K<sub>3</sub>Ag<sub>3</sub>Sb<sub>2</sub> (R-3m), Sb-site Bi, on 1 of 8 sublattice sites | DFT-HSE06 | cell parameter a: 6.245 angstrom | c: 22.90 angstrom | mean distance between the dopant and its 3 nearest neighbours: 2.799 angstrom | change in cell volume per atom: 0.453 %
iron trigallide (P4<sub>2</sub>/mnm), Ga-site Mg (3-fold site), on 1 of 24 sublattice sites | DFT-r2SCAN (remark: doubtful) | cell parameter a: 6.189 angstrom | c: 6.577 angstrom | mean distance between the dopant and its 3 nearest neighbours: 2.548 angstrom | change in cell volume per atom: 1.387 %
VNb<sub>2</sub>TaC<sub>4</sub> (R-3m), C-site Ge (next to 3 Nb and 3 Ta), on 1 of 16 sublattice sites | DFT-r2SCAN | cell parameter a: 3.157 angstrom | c: 30.80 angstrom | mean distance between the dopant and its 6 nearest neighbours: 2.443 angstrom | change in cell volume per atom: 3.929 %
Na<sub>3</sub>Cu<sub>2</sub>SbO<sub>6</sub> (C2/m), Cu-site Ga, on 1 of 6 sublattice sites | DFT-r2SCAN (remark: not the ground state) | cell parameter a: 5.620 angstrom | length of lattice vector b: 8.949 angstrom | c: 5.792 angstrom | mean distance between the dopant and its 4 nearest neighbours: 1.992 angstrom | change in cell volume per atom: -0.535 %
In<sub>3</sub>GaAl<sub>2</sub>Sb<sub>6</sub> (P2) | DFT-r2SCAN | cell parameter a: 6.352 angstrom | length of lattice vector b: 6.378 angstrom | c: 10.02 angstrom
V<sub>2</sub>CdCl<sub>6</sub> (C2/m), vanadium-site Cr, on 1 of 6 sublattice sites | r²SCAN+rVV10 (remark: not the ground state) | cell parameter a: 13.21 angstrom | length of lattice vector b: 3.701 angstrom | c: 8.597 angstrom | mean distance between the dopant and its 6 nearest neighbours: 2.521 angstrom | change in cell volume per atom: 0.327 %
ilmenite-type calcium tin oxide | DFT-PBEsol | cell parameter a: 5.504 angstrom | c: 15.23 angstrom; vs expt.: a = 5.487, c = 15.287 Å (diffraction)
YTe<sub>2</sub>, slab cut parallel to the (100) plane, ~11 Å thick | DFT-PBEsol | cell parameter a: 4.382 angstrom | length of lattice vector b: 8.754 angstrom | mean distance to the closest neighbouring atom: 3.065 angstrom | height difference Δz between the highest and lowest atoms: 9.666 angstrom
Ga<sub>2</sub>NP (R3m) | DFT-r2SCAN | cell parameter a: 3.527 angstrom | c: 34.78 angstrom
VSnS<sub>2</sub>Se<sub>2</sub> (P-3m1), Sn-site In, on 1 of 4 sublattice sites | r²SCAN+D3(BJ) | cell parameter a: 3.569 angstrom | c: 11.53 angstrom | mean distance between the dopant and its 6 nearest neighbours: 2.574 angstrom | change in cell volume per atom: -2.808 %
Mg<sub>2</sub>Ir<sub>5</sub>CoB<sub>2</sub> (P4/mbm) | DFT-r2SCAN | cell parameter a: 9.379 angstrom | c: 2.899 angstrom
K<sub>2</sub>H<sub>2</sub>MnOF<sub>5</sub> (P2<sub>1</sub>/m), O-site P, on 1 of 4 sublattice sites | DFT-HSE06 (remark: not the ground state) | cell parameter a: 6.176 angstrom | length of lattice vector b: 8.145 angstrom | c: 6.476 angstrom | mean distance between the dopant and its 2 nearest neighbours: 1.413 angstrom | change in cell volume per atom: 2.741 %
BaPt2Sb2 (C2/m) | DFT-r2SCAN | cell parameter a: 6.798 angstrom | length of lattice vector b: 6.843 angstrom | c: 10.47 angstrom | calculated density: 10.52 g/cm³ | mean distance to the closest neighbouring atom: 2.841 angstrom | β (conventional cell): 91.48 degrees; vs expt.: a = 6.702, b = 6.752, c = 10.474 Å (polycrystal, 295 K, powder X-ray diffraction, on the paper's own axes)
NaBC (P63/mmc), Sr substituting for Na, 7.14% Sr | DFT-r2SCAN | cell parameter a: 2.822 angstrom | c: 8.398 angstrom | mean distance between the dopant and its 18 nearest neighbours: 2.761 angstrom | change in cell volume per atom: 2.096 %
K2SrThSe4 (P2/m), Cl substituting for Se (next to 3 K, 2 Sr and 1 Th), 1 in 16 | DFT-r2SCAN | cell parameter a: 7.674 angstrom | length of lattice vector b: 4.385 angstrom | c: 8.020 angstrom | mean distance between the dopant and its 6 nearest neighbours: 3.257 angstrom | change in cell volume per atom: -0.780 %
MoPd<sub>2</sub>Au<sub>2</sub> (P-3m1) | DFT-r2SCAN | cell parameter a: 2.805 angstrom | c: 11.81 angstrom | calculated density: 14.50 g/cm³ | mean distance to the closest neighbouring atom: 2.760 angstrom | minimum interatomic distance: 2.731 angstrom
pentatitanium trisilicide (P6<sub>3</sub>/mcm), Ti-site Sb (15-fold site), on 1 of 20 sublattice sites | DFT-r2SCAN | cell parameter a: 7.465 angstrom | c: 5.129 angstrom | mean distance between the dopant and its 15 nearest neighbours: 3.057 angstrom | change in cell volume per atom: 0.989 %
Ir<sub>8</sub>In (I4/mmm) | DFT-r2SCAN | cell parameter a: 8.271 angstrom | c: 3.897 angstrom
strontium selenite (P2<sub>1</sub>/m) | DFT-r2SCAN | cell parameter a: 4.469 angstrom | length of lattice vector b: 5.487 angstrom | c: 6.555 angstrom | calculated density: 4.642 g/cm³ | mean distance to the closest neighbouring atom: 1.891 angstrom | β (conventional cell): 107.2 degrees; vs expt.: a = 6.57, b = 5.475, c = 4.455 Å (295 K, combined X-ray and neutron powder diffraction, on the paper's own axes)
FrAu<sub>2</sub>As (P2<sub>1</sub>/m), As-site Si, on 1 of 8 sublattice sites | DFT-PBEsol | cell parameter a: 4.730 angstrom | length of lattice vector b: 7.541 angstrom | c: 7.789 angstrom | mean distance between the dopant and its 4 nearest neighbours: 2.358 angstrom | change in cell volume per atom: 0.121 %
MnIr<sub>2</sub>Al<sub>3</sub> (P4/mmm) | DFT-r2SCAN | cell parameter a: 2.926 angstrom | c: 9.486 angstrom
PtTiNb<sub>2</sub>S<sub>8</sub> (P3m1) | r²SCAN+D3(BJ) | cell parameter a: 3.425 angstrom | c: 22.79 angstrom
MgZn<sub>3</sub>W<sub>4</sub>O<sub>16</sub> (P2), O-site Se (site 8 of 8), on 1 of 32 sublattice sites | DFT-HSE06 | cell parameter a: 6.778 angstrom | length of lattice vector b: 5.928 angstrom | c: 6.921 angstrom | mean distance between the dopant and the closest atom: 2.342 angstrom | change in cell volume per atom: 5.146 %
Sc3Ru3BP2 (P-62m), Cu substituting for Ru, 16.7% Cu | DFT-r2SCAN | cell parameter a: 6.523 angstrom | c: 3.454 angstrom | mean distance between the dopant and its 12 nearest neighbours: 2.702 angstrom | change in cell volume per atom: 0.241 %